[optB88-vdW] Cs2SeI4 (I4/mmm), -1.2% biaxial strain in the (001) plane: volume = 50.6 Å³/atom
[rSCAN] MgRh2Si (P4/mmm): volume = 13.8 Å³/atom
[r²SCAN] TaWPd2 (P4mm): volume = 15.9 Å³/atom
[r²SCAN] trigonal In2S3: volume = 23.6 Å³/atom; vs measured: In2S3 (R-3c): volume 21.83 Å³/atom (diffraction)
[r2SCAN+SOC] Sr2SeF2 (I4/mmm): volume = 20.6 Å³/atom
[r²SCAN] Mg5S2Te3 (I-4m2): volume = 28.8 Å³/atom
[r²SCAN] ordered Sc0.25In0.5Al0.25N (Pmm2): volume = 11.3 Å³/atom
[r²SCAN] CrB-type ScSi: volume = 18.1 Å³/atom
[HSE] RbNaHgF6 (P312): volume = 19.9 Å³/atom
[LDA] RbAgAlF6 (C2): volume = 16.0 Å³/atom
[HISS] LaSc2Ga3 (P4/mmm), -0.8% (001) biaxial strain: volume = 21.0 Å³/atom
[PET-OMat-S (machine-learned potential)] La2Ir3Ga (R-3m): volume = 19.4 Å³/atom
[HSE] Sc3Cu2Zn (P4/mmm), uniaxially strained by -1% along [110]: volume = 17.8 Å³/atom
[r2SCAN+D3(BJ)] MgPt3Se8 (R-3m): volume = 21.8 Å³/atom
[HSE] MgY4Zn2Al (R-3m): volume = 24.3 Å³/atom
[r2SCAN+rVV10] N (P63/mmc), uniaxially strained by +4.5% along [11-20]: volume = 19.4 Å³/atom
[PET-OMat-S (machine-learned potential)] Cs2KNaOI2 (Immm): volume = 39.5 Å³/atom
[GGA-PBEsol] Ba2SeH2 (I4/mmm), +0.5% biaxial strain in the (100) plane: volume = 23.3 Å³/atom
[r2SCAN+D3(BJ)] GaAl2BN4 (I-4): volume = 9.3 Å³/atom
[r²SCAN] Hf2ZrRh (P4/mmm): volume = 19.8 Å³/atom
[HSE] Sc3In2YN6 (Amm2): volume = 12.3 Å³/atom
[HSEsol] MoSi (Pm-3m): volume = 13.5 Å³/atom
[GGA-PBEsol] CoGeSi (F-43m): volume = 13.5 Å³/atom
[GGA-PBEsol] YIr (P63/mmc): volume = 22.3 Å³/atom; vs measured: YIr (Pm-3m): volume 19.65 Å³/atom (diffraction)
[LDA] MgY2SnN4 (I-42m): volume = 15.8 Å³/atom
[GGA-PBEsol] Na2LiAgAu2C6 (C2): volume = 19.3 Å³/atom
[r²SCAN] CaNbP2 (R-3m): volume = 19.4 Å³/atom
[LDA] Cd2SnPbGe2P2As2 (P1): volume = 23.2 Å³/atom
[HSE] GeSn2 (P3m1), +4.5% uniaxial strain along [0001]: volume = 31.9 Å³/atom
[MACE-MPA-0 (machine-learned potential)] InB3SbAs3 (Pm): volume = 18.4 Å³/atom
[r2SCAN+rVV10] Sr2CoZnO2Se2 (P3m1), -1.5% uniaxial strain along [11-20] (remark: not the ground state): volume = 20.0 Å³/atom
[r2SCAN+rVV10] Hf3C2 (R-3m): volume = 14.8 Å³/atom